We ran DFT-r2SCAN on a (110)-oriented tetragonal TiNb2Ru3 surface (space group P4/mmm, no. 123) (4.3 Å film) and found that its average DOS within approximately ±0.2 eV of the Fermi level is 0.801 states/eV per atom.

We ran DFT-r2SCAN on the (100) surface of RbAuSeS2 (space group C2/c) (12.1 Å film) and found that its electron affinity χ is 3.25 eV.

We ran DFT-HSE06 on the Si(In) defect in cubic CaYAgIn (space group F-43m, no. 216) (1 in 8) (remark: doubtful: it includes the strain energy of another functional's geometry) and found that its substitution energy E_sub is -0.21 eV.

When a neutral N interstitial in CsCdN3O6 (space group R3) (33-atom cell, from the pure elements) is calculated with DFT (LDA) (remark: doubtful: it includes the strain energy of another functional's geometry), the E_form is 1.78 eV.

We ran SevenNet-0 (machine-learned potential) on inverse perovskite Ba3PbO (space group Pm-3m, no. 221) and found that its compression modulus is 44 GPa.

We ran DFT-HSE06 on the Cu(Pt)× defect (next to 8 Al and 2 Ir) in orthorhombic IrPt2CuAl8 (space group C222, no. 21) (36-atom cell, from the pure elements) (remark: doubtful: it includes the strain energy of another functional's geometry) and found that its E_form is 1.42 eV.

When the Te(S) defect (site 4 of 4) in triclinic TlSbS2 (1 in 16) is calculated with N12 (remark: doubtful: it includes the strain energy of another functional's geometry), the substitution energy E_sub is 0.42 eV.

When Hg substituting for Ag (5-fold site) in Ag2HPO4 (space group P3112) (1 in 6) is calculated with MACE-MPA-0 (machine-learned potential), the substitution energy E_sub is 0.10 eV.

When the v(Cr)× defect (site 3 of 3) in monoclinic CsCr5S8 (space group C2/m, no. 12) (28-atom cell) is calculated with r2SCAN+rVV10 (remark: not the ground state), the total spin moment per cell is 24 μ_B and the max. atomic spin moment ms is 2.855 μ_B.

When La5As3PSb (space group Cm) is calculated with MACE-MPA-0 (machine-learned potential), the G_Hill is 39.79 GPa, the VRH Young's modulus is 97.64 GPa, the largest normal-mode wavenumber at the simulation cell's Brillouin-zone center is 207.2 cm^-1, the energy relative to the composition-weighted average of La5P4Sb and La5As4Sb in their C2/m forms is 2.168 meV/atom, the Voigt-Reuss-Hill Poisson ratio ν_VRH is 0.227 and the longitudinal wave velocity of the polycrystalline aggregate is 4.386 km s⁻¹.

When As substituting for Te (site 1 of 4) in HfZr2Se2Te4 (space group P1) (1 in 16) is calculated with r2SCAN+D3(BJ), the substitution energy E_sub is 0.79 eV.

When Ru substituting for Hf in 1T-HfSe2 (space group P-3m1) (11.1% Ru) is calculated with HISS, the computed occupied-unoccupied gap is 0.818 eV, the total spin moment per cell is 2 μ_B and the max. atomic spin moment ms is 1.727 μ_B.

When a (100)-oriented monoclinic Rb5H3Cl2 surface (space group C2/m, no. 12) (12.5 Å film) is calculated with GAM, the ionisation energy is 3.47 eV.

We ran DFT-HSE06 on Ti3ZnN (space group Pm-3m) and found that its average DOS within approximately ±0.4 eV of the Fermi level is 0.480 states/eV per atom.

When the Ca(Ba)× defect (site 1 of 2) in hexagonal perovskite Ba3CaRu2O9 (30-atom cell, from the pure elements) is calculated with MACE-MPA-0 (machine-learned potential) (remark: not the ground state), the E_form is 0.46 eV.

We ran PET-MAD-S 1.6 (machine-learned potential) on triclinic RbCdGeAs2 (space group P-1, no. 2) and found that its atomic volume is 28.0 A^3/atom. Measurements on it find a volume of 27.30 Å³/atom (173 K, diffraction).

When the Ni(Pd) defect in L21 ScPd2In (1 in 16) is calculated with DFT-r2SCAN, the average DOS within approximately ±0.4 eV of the Fermi level is 0.502 states/eV per atom.

We ran r2SCAN+rVV10 on LaScCu4 (space group P6/mmm) and found that its atomic volume is 17.7 A^3/atom.

When Pt5NiGeSi2 (space group Amm2) is calculated with HISS, the computed VBM–CBM gap is 0.00 eV.

We ran MACE-MPA-0+D3(BJ) (machine-learned potential) on a (110)-oriented fluorite-type HgF2 surface (9.8 Å film) and found that its surface energy σ is 0.56 J m-2.

We ran r2SCAN+SOC on the Hf(Sc) defect (10-fold site) in monoclinic Sc3FeSi3 (space group C2/m, no. 12) (1 in 18) (remark: doubtful: it includes the strain energy of another functional's geometry) and found that its substitution energy E_sub is -0.05 eV.

When the Al(Sc)× defect in hexagonal ScAuAl (space group P-62c, no. 190) (36-atom cell, from the pure elements) is calculated with DFT-HSE06 (remark: doubtful: it includes the strain energy of another functional's geometry), the E_form is 1.42 eV.

We ran DFT-r2SCAN on the Hf(Ni) defect in tetragonal NiAl2O4 (space group I4_1/amd, no. 141) (1 in 4) (remark: doubtful: the cells may be in different spin or electronic states, so their differences needn't come from the stated change) and found that its average DOS within approximately ±0.4 eV of the Fermi level is 0.114 states/eV per atom and its max. atomic spin moment ms is 1.319 μ_B.

When monoclinic HfTa2MoC4 (space group C2/m, no. 12) is calculated with DFT-r2SCAN, the average DOS within approximately ±0.2 eV of the Fermi level is 0.370 states/eV per atom.